Computed values

monoclinic wolframite NbScO4; HSE06 hybrid DFT; theoretical E_g^dir 5.16 eV; theoretical E_g (with SOC) 5.13 eV [expt.: band gap = 4.8 eV (monoclinic wolframite-type, powder, UV-vis diffuse reflectance)]
monoclinic ZnLiSiPN4 (space group Pc, #7); HSE06 hybrid DFT; theoretical E_g^dir 6.29 eV
NaLaO2 (space group R-3m); r2SCAN meta-GGA; theoretical E_g^dir 4.92 eV
(HF)3(NF3) (space group P1); HSE06+D3; theoretical E_g^dir 8.84 eV; density 1.53 g/cm^3